{"compound": "Al3O4F", "space_group": "P-1, triclinic", "method": "r²SCAN+rVV10", "shear modulus [GPa]": 76, "Young's modulus [GPa]": 192}
{"compound": "Eu2AlTaO6", "space_group": "I4/m", "method": "GGA-PBE", "magnetic moment [μB per atom]": 1.40}
{"compound": "FePO4·H2O", "space_group": "C2/c, monoclinic", "method": "r²SCAN+U+rVV10", "formation energy [eV per atom]": -1.84}
{"compound": "SnI2F2", "space_group": "Cmce, orthorhombic", "system": "gap: HSE06, wavelength: 589, thickness: 500", "method": "r²SCAN+rVV10", "theoretical Kane energy of the transition across the least direct gap [eV]": 0.65}
{"compound": "RbCaCoH6", "space_group": "F-43m", "method": "r²SCAN", "volume [Å³ per atom]": 11.8}
{"compound": "Sc5Ga3", "space_group": "I4/mcm", "method": "r²SCAN", "formation energy [eV per atom]": -0.59, "experiment": "Sc5Ga3 (P63/mcm): formation enthalpy = -475.2 kJ/mol (powder, 298 K, direct synthesis calorimetry)"}
{"compound": "BeCN2", "space_group": "Cm, monoclinic", "method": "r²SCAN+rVV10", "volume [Å³ per atom]": 9.1}
{"compound": "α-ZrNI", "method": "r²SCANh", "theoretical band gap [eV]": 2.27}
{"compound": "RbNaTa2O6", "space_group": "Fm-3m", "method": "r²SCAN", "volume [Å³ per atom]": 12.7}
{"compound": "PbBiCuFe2S6", "space_group": "Cm, monoclinic", "method": "r²SCAN", "magnetic moment [μB per atom]": 0.00}
{"compound": "ThNiC", "space_group": "P4_2/mmc, tetragonal", "method": "r²SCAN", "formation energy [eV per atom]": -0.39}
{"compound": "CsCd4Bi3", "space_group": "P4/mmm, tetragonal", "method": "r²SCAN+rVV10", "formation energy [eV per atom]": -0.18}
{"compound": "Au3InSe4", "space_group": "Ibam, orthorhombic", "method": "HSE", "theoretical least direct gap [eV]": 1.45}
{"compound": "NaCuF3", "space_group": "Ibam, orthorhombic", "method": "r²SCANh", "band gap by r2SCANh [eV]": 3.19, "excess of the least direct gap over the band gap by r2SCANh [eV]": 0.06}
{"compound": "Nb2N3", "space_group": "Pnma, orthorhombic", "method": "r²SCAN", "shear modulus [GPa]": 146, "Young's modulus [GPa]": 381}
{"compound": "Sn2B2O3Te2", "space_group": "P3, trigonal", "method": "r²SCAN+rVV10", "density [g/cm³]": 4.68, "energy above competing phases [meV/atom]": 92, "cohesive energy [eV/atom]": 5.15}
{"compound": "AcAlCl6", "space_group": "C2, monoclinic", "method": "r²SCAN+rVV10", "density [g/cm³]": 3.22, "cohesive energy [eV/atom]": 4.27}
{"compound": "Cs2Be2(SO4)3", "space_group": "Cm, monoclinic", "method": "DD-r²SCANH with spin-orbit coupling", "excess of the least direct gap over the band gap by DD-r2SCANH [eV]": 0.01}
{"compound": "CaFe11O16", "space_group": "Pm, monoclinic", "method": "r²SCAN+U", "volume [Å³ per atom]": 11.2}
{"compound": "Hf9Mo4Ge", "space_group": "P63/mmc", "method": "r²SCAN", "density [g/cm³]": 12.18, "energy above competing phases [meV/atom]": -5, "cohesive energy [eV/atom]": 6.21, "states at Fermi level [per eV per atom]": 0.57}
{"compound": "LiCrCl2F", "space_group": "C2/c, monoclinic", "method": "r²SCAN+U", "remark": "the magnetic order is undecided", "largest atomic moment [μB]": 3.12, "magnetisation [T]": 0.00, "lead of parallel spins over the best other order [meV per magnetic atom]": 0.0}
{"compound": "Li3AlTeO6", "space_group": "C2, monoclinic", "method": "r²SCAN", "density [g/cm³]": 4.29, "energy above competing phases [meV/atom]": 9, "cohesive energy [eV/atom]": 4.67}
{"compound": "BeP2O6", "space_group": "I-42d, tetragonal", "method": "G0W0 from r²SCAN", "least direct gap by G0W0 from r2SCAN [eV]": 10.31, "excess of the least direct gap over the band gap by G0W0 from r2SCAN [eV]": 0.00}
{"compound": "NaGaS2", "space_group": "Pna2_1, orthorhombic", "method": "GGA-PBE", "magnetic moment [μB per atom]": 0.00}
{"compound": "RbAlW2O8", "space_group": "P-3m1, trigonal", "method": "PBE0", "volume [Å³ per atom]": 17.4}
{"compound": "Cs2CrS2", "space_group": "Ibam", "method": "GGA-PBE", "theoretical band gap [eV]": 0.35}
{"compound": "chalcopyrite CuAlS2", "space_group": "I-42d", "method": "r²SCAN", "theoretical band gap [eV]": 2.29, "experiment": "band gap = 3.5 eV (chalcopyrite)"}
{"compound": "Co3Au5Ga4", "space_group": "P4/mmm, tetragonal", "method": "r²SCAN", "largest atomic moment [μB]": 0.92, "magnetisation [T]": 0.07, "size of the spin polarisation at Fermi level [%]": 3, "lead of parallel spins over the best other order [meV per magnetic atom]": -3}
{"compound": "MnFeF5", "space_group": "C2/c, monoclinic", "method": "r²SCAN+U", "density [g/cm³]": 3.70, "energy above competing phases [meV/atom]": 30}
{"compound": "TlPbBr2Cl", "space_group": "Cmcm", "method": "r²SCAN", "electronic permittivity by r2SCAN": 4.71}
{"compound": "KMgAlH6", "space_group": "I4/mmm, tetragonal", "method": "r²SCAN", "volume [Å³ per atom]": 11.7}
{"compound": "Zr6Rh2Pt", "space_group": "I422, tetragonal", "method": "r²SCAN", "magnetic moment [μB per atom]": 0.00}